DFT results

RaAcGe3 (I-42d) was studied in hybrid DFT (HSE06), where its cell volume per atom equals 31 A^3/atom.
NaV4O8 (I-4) was studied in DFT (r2SCAN), where its cell volume per atom equals 11 A^3/atom.
Ca$_2$Fe$_2$TaN$_5$ (C2, no. 5) was studied in DFT (r2SCAN), where its cell volume per atom equals 14 A^3/atom.
Within DFT (r2SCAN), Ba2Ag2WTe5 (P1) is found to have a cell volume per atom of 33 A^3/atom.
Pt$_4$CuSb$_3$ (Pbam, no. 55) was studied in r2SCAN+rVV10, where its cell volume per atom equals 18 A^3/atom.
Within DFT (r2SCAN), Ba$_2$V$_2$O$_5$ (P4/mmm, no. 123) is found to have a cell volume per atom of 14 A^3/atom.
Within r2SCAN+rVV10, Cu$_4$CrSe$_5$ (R$\bar{3}$m, no. 166) is found to have a cell volume per atom of 19 A^3/atom.
Within r2SCAN+rVV10, Bi2FeTe5 (P2/m) is found to have a cell volume per atom of 31 A^3/atom.
Ti$_6$Mn$_5$Ir (Immm, no. 71) was studied in DFT (r2SCAN), where its cell volume per atom equals 14 A^3/atom.
NiMnTe (F$\bar{4}$3m, no. 216) was studied in DFT (r2SCAN), where its cell volume per atom equals 18 A^3/atom.
Li$_6$TiSi (P4/nmm, no. 129) was studied in DFT (r2SCAN), where its cell volume per atom equals 18 A^3/atom.
Within DFT (r2SCAN), YIrS3 (Pnma) is found to have a cell volume per atom of 18 A^3/atom.
Within DFT (r2SCAN), Sr$_2$GaRuO$_6$ (I4/m, no. 87) is found to have a cell volume per atom of 12 A^3/atom.
Ga$_6$Se (P4/mmm, no. 123) was studied in DFT (r2SCAN), where its cell volume per atom equals 20 A^3/atom.
NaFeGe (Pmmn, no. 59) was studied in DFT (r2SCAN), where its cell volume per atom equals 19 A^3/atom.
Within DFT (r2SCAN), Th$_5$Pt$_4$Cd (P4/m, no. 83) is found to have a cell volume per atom of 25 A^3/atom.
Within r2SCAN+rVV10, NiSc$_2$Se$_5$ (P2$_1$/m, no. 11) is found to have a cell volume per atom of 23 A^3/atom.
Within r2SCAN+rVV10, AgAuRu$_2$Se$_5$ (Pca2$_1$, no. 29) is found to have a cell volume per atom of 18 A^3/atom.
Ag$_2$HgSiTeS$_3$ (Cm, no. 8) was studied in r2SCAN+rVV10, where its cell volume per atom equals 24 A^3/atom.
Within r2SCAN+rVV10, CuSn$_2$Bi$_3$ (P4/mmm, no. 123) is found to have a cell volume per atom of 27 A^3/atom.
Within DFT (r2SCAN), Lu$_4$Zr$_2$MnCo$_9$Si$_2$ (P$\bar{3}$m1, no. 164) is found to have a cell volume per atom of 15 A^3/atom.
Within DFT (r2SCAN), CdGeMoO6 (P3) is found to have a cell volume per atom of 12 A^3/atom.
Si4CF12 (I23) was studied in rev-vdW-DF2, where its cell volume per atom equals 16 A^3/atom.
Within DFT (r2SCAN), Cu$_3$InO$_6$ (C2/m, no. 12) is found to have a cell volume per atom of 11 A^3/atom.
Within r2SCAN+rVV10, Bi2PdO4 (P21/c) is found to have a cell volume per atom of 15 A^3/atom. Measurements on Bi2PdO4 (I4cm) find a volume of 15.69 Å³/atom (diffraction).
Within r2SCAN+rVV10, TiTaBi2 (C2/m) is found to have a cell volume per atom of 22 A^3/atom.
Bi2S5 (C2) was studied in DFT (r2SCAN), where its cell volume per atom equals 29 A^3/atom.
Within r2SCAN+U, Na2Mn(SO4)2 (C2/c) is found to have a cell volume per atom of 12 A^3/atom.
Mn$_3$InGaAs$_4$ (Pm, no. 6) was studied in r2SCAN+rVV10, where its cell volume per atom equals 19 A^3/atom.
monoclinic WO$_2$ was studied in r2SCAN+U, where its cell volume per atom equals 11 A^3/atom. In the lab, it shows a volume of 11.09 Å³/atom (diffraction).
Nd$_2$CuTiO$_6$ (P$\bar{1}$, no. 2) was studied in DFT (r2SCAN), where its cell volume per atom equals 12 A^3/atom.
Within DFT (r2SCAN), Mg2WFe (P4/nmm) is found to have a cell volume per atom of 18 A^3/atom.